| Formula | Space group | System | Theory | Remark | Result | observed |
|---|---|---|---|---|---|---|
| Lu2BrClI4 | Pm | - | HSE06+D3(BJ) | - | polycrystalline shear modulus in the Voigt-Reuss-Hill approximation 9.22 GPa; polycrystalline Young's modulus (Hill) 23.56 GPa; largest normal-mode wavenumber at the simulation cell's Brillouin-zone center 223.7 cm^-1; energy relative to the composition-weighted average of LuBrI2 and LuClI2 in their P21/m forms 3.982 meV per atom; Poisson's ratio (Voigt–Reuss–Hill average) 0.278 | - |
| t-LaO4V | - | at 1.5 GPa | HSE06 | - | volume 14.9 Å³ per atom | LaO4V (P21/c) at ambient pressure: volume 13.90 Å³/atom (293 K, diffraction) |
| Cd3HgSTe3 | No. 156 | - | HSE06 | - | theoretical direct band gap 0.372 eV | - |
| zinc-blende MgSe | No. 216 | +0.75% biaxial strain parallel to (111) | GW (G₀W₀@HSE06) | - | theoretical direct band gap 4.534 eV | unstrained MgSe (zinc blende, F-43m): band gap 4.05 eV (300 K) |
| BeCd3SeTe3 | No. 160 | - | r2SCAN | without LO-TO splitting | ω_max(Γ) 509 cm^-1 | - |
| Ag3CuSn2Y4 | No. 8 | - | GAM | doubtful: it relaxed to a cell whose proportions differ from the given one's by over 8% | density of states N(E) averaged over approximately EF ± 0.4 eV 0.735 states/eV per atom; energy relative to the composition-weighted average of Y2Cu2Sn and Y2Ag2Sn in their Cmmm forms 15.38 meV per atom | - |
| LaNaSr2Te4 | No. 10 | - | r2SCAN | - | electron effective mass m* 0.45 m_e | - |
| AgGaHg2S4 | No. 121 | +2% biaxial strain parallel to (001) | PBEsol | - | volume 23.3 Å³ per atom | - |
| ScHf2Cu3 | P4/mmm | - | LDA | - | density of states N(E) averaged over approximately EF ± 0.2 eV 1.110 states/eV per atom | - |
| AgGaO8Se2 | No. 12 | -3% biaxial strain parallel to (001) | r2SCAN+D3(BJ)-ATM | - | static dielectric constant κ 8.8 | - |
| ordered GaAs0.25Sb0.75 | No. 25 | - | r2SCAN50 | - | volume 26.4 Å³ per atom | - |
| Mg2PtSn | No. 123 | - | LDA | - | formation energy -0.52 eV/atom | - |
| LiRhSe2 | P-3m1 | - | PET-OMat-S (machine-learned potential) | - | minimum optical phonon frequency ω_min at the Γ point (imaginary modes negative) 171.6 cm^-1; orientation-averaged phonon thermal conductivity at 300 K 6.807 W/m·K; κL (⊥ c, 300 K) 9.487 W/m·K; c-axis κ_lat at 300 K 1.448 W/m·K; isotopically pure lattice thermal conductivity κ_pure at 300 K, averaged over x, y and z 7.013 W/m·K | - |
| ordered Mo1.5W0.5N | No. 25 | -1% uniaxial strain parallel to [001] | HSE06 | - | density of states N(E) averaged over approximately EF ± 0.2 eV 0.280 states/eV per atom; E_strained − E_unstrained 1.819 meV per atom; applied uniaxial stress (σ > 0 for tension) -5.368 GPa | - |
| NiZr3 | No. 123 | - | EAM (force field) | - | minimum optical phonon frequency ω_min at the Γ point (imaginary modes negative) 117.3 cm^-1 | - |
| CaIr2Ti2 | No. 139 | - | r2SCAN | without LO-TO splitting | ω_max(Γ) 299 cm^-1 | - |
| Ga2LaY | No. 123 | - | HISS | - | Debye characteristic temperature from elastic data 281.1 K | - |
| Al2Ga2P7Sb3 | No. 44 | - | HSE06 | - | volume 23.5 Å³ per atom | - |
| Gd3ZrO | P-4m2 | -3% uniaxial strain along [001] | HSE06 | - | total magnetic moment per atom 0.00 μ_B/atom | - |
| α-cristobalite O2Si | No. 92 | - | r2SCAN | - | volume 14.3 Å³ per atom | volume 14.27 Å³/atom (diffraction) |
| Sr5In | R32 | - | HSE12 | doubtful: the average over energy may be far from the value at the Fermi level itself, and can even change the other way | density of states N(E) averaged over approximately EF ± 0.2 eV 0.918 states/eV per atom | - |
| B4As3N | P-43m | - | PBEsol+D3(BJ) | - | volume 11.2 Å³ per atom | - |
| GeSc3Zn2 | No. 164 | - | PET-MAD-S 1.6 (machine-learned potential) | without LO-TO splitting | ω_max(Γ) 235 cm^-1 | - |
| Al6CaPd | No. 123 | - | HSE06 | - | theoretical VBM–CBM gap 0.00 eV | - |
| Al2O3 | Pnma | - | r2SCAN | - | static dielectric constant κ 6.4 | Al2O3 (R-3c): static permittivity 9.4 (96% alumina ceramic) |
| CN4Nb4Ta | No. 187 | - | r2SCAN | - | calculated density 9.403 g/cm^3; ⟨dNN⟩ 2.219 angstrom; lattice constant a 2.969 angstrom; cell length c 14.36 angstrom; average distance from the Ta site to its 6 nearest neighbors 2.223 angstrom | - |
| HfNiCuIn | F-43m | -3% biaxial strain in the (001) plane | PBEsol | - | density of states N(E) averaged over approximately EF ± 0.2 eV 0.423 states/eV per atom; mean Fermi velocity ⟨vF⟩ 4.103 10⁵ m/s; E_strained − E_unstrained 12.17 meV per atom; average in-plane stress (tensile positive) -4.474 GPa | - |
| GaLi2Mg | No. 225 | - | HSE12s | - | minimum optical phonon frequency ω_min at the Γ point (imaginary modes negative) 150.2 cm^-1 | - |
| Cl6CsPbTl | No. 149 | - | r2SCAN | - | volume 38.1 Å³ per atom | - |
| Hf2TiS6 | P-3m1 | -1% biaxial strain in the (0001) plane | HSE06+D3 | without LO-TO splitting | ω_max(Γ) 386 cm^-1 | - |
| ZrHf2Ru | P4mm | on the lattice of ZrTa2Ru | HSE06 | - | theoretical VBM–CBM gap 0.00 eV | - |
| LuNa3O3 | No. 221 | - | LDA | - | theoretical VBM–CBM gap 1.47 eV | - |